In3Ga2AsSb4 (space group R3m) | vdW-DF-cx | volume: 32.0 Å³/atom
hexagonal B2 Co3 Zr1 (space group P6/mmm, No. 191) | DFT (PBEsol) | volume: 10.0 Å³/atom; vs experiment: volume 10.39 Å³/atom (diffraction)
CoNiGeSi (space group P21) | DFT (PBE) | volume: 12.0 Å³/atom
cubic Cs1 F6 K1 Pt1 (space group F4̄3m, No. 216) | DFT (PBEsol) | volume: 18.4 Å³/atom
InSc3O6 (space group Cm), +2.4% biaxial strain in the (010) plane | PET-MAD-S 1.6 (machine-learned potential) | volume: 12.7 Å³/atom
trigonal Al1 Cu1 Ni1 (space group P3m1, No. 156), under biaxial strain of +2.4% in the (101̄0) plane | DFT (PBEsol) | volume: 12.4 Å³/atom
TiMo2Si6 (space group C222) | DFT (PBEsol) | volume: 13.4 Å³/atom
rhombohedral In2 N4 Sc1 Y1 (space group R3̄m, No. 166), -3% strain applied along the [112̄0] axis | MACE-MPA-0 (machine-learned potential) | volume: 12.9 Å³/atom
rhombohedral Ge2 Pd5 (space group R3̄m, No. 166) | MACE-MPA-0 (machine-learned potential) | volume: 15.8 Å³/atom
rhombohedral As1 C1 K1 O1 (space group R3m, No. 160) | DFT (r2SCAN) | volume: 27.5 Å³/atom
rhombohedral Al1 B5 N6 (space group R32, No. 155) | PBE+D3(BJ) | volume: 9.5 Å³/atom
monoclinic As2 B1 In7 P6 (space group Pm, No. 6) | GFN1-xTB (tight binding) | volume: 24.8 Å³/atom
cubic perovskite rubidium zinc fluoride (space group Pm3̄m, No. 221) | DFT (PBE) | volume: 14.7 Å³/atom; vs experiment: RbZnF3 (P63/mmc): volume 14.50 Å³/atom (diffraction)
monoclinic In1 K1 P2 Te7 (space group C2, No. 5) | DFT (PBEsol) | volume: 33.5 Å³/atom
Ag3InGa2C3 (space group P-62m) | DFT (PBEsol) | volume: 15.8 Å³/atom
orthorhombic Ge3 O8 Zr1 (space group C222, No. 21) | DFT (PBEsol) | volume: 11.5 Å³/atom
triclinic As1 Ga3 In2 N4 (space group P1, No. 1), +0.8% strain applied along the [001] axis | DFT (PBEsol) | volume: 14.8 Å³/atom
Nb2ZrMoO8 (space group Pmm2) | DFT (PBEsol) | volume: 10.3 Å³/atom
orthorhombic O3 Sn1 Ti1 (space group Imma, No. 74) | MACE-MPA-0 (machine-learned potential) | volume: 12.4 Å³/atom
YMnBi2 (space group I4/mmm) | MACE-MPA-0 (machine-learned potential) | volume: 25.9 Å³/atom
Mo (space group Im-3m) | DFT (r2SCAN) | volume: 15.7 Å³/atom; vs experiment: volume 15.59 Å³/atom (diffraction)
hexagonal B1 In1 N2 (space group P6̄m2, No. 187) | r²SCAN+rVV10 | volume: 14.1 Å³/atom
trigonal Al2 As1 Ga2 N3 (space group P3m1, No. 156), +1% strain applied along the [112̄0] axis | CHGNet 0.3.0 (machine-learned potential) (remark: doubtful: it relaxed to a cell whose proportions differ from the given one's by over 8%) | volume: 13.5 Å³/atom
orthorhombic ordered PtGe₀.₅Si₀.₅ (space group Pmn2₁, No. 31) | PET-MAD-S 1.6 (machine-learned potential) | volume: 15.8 Å³/atom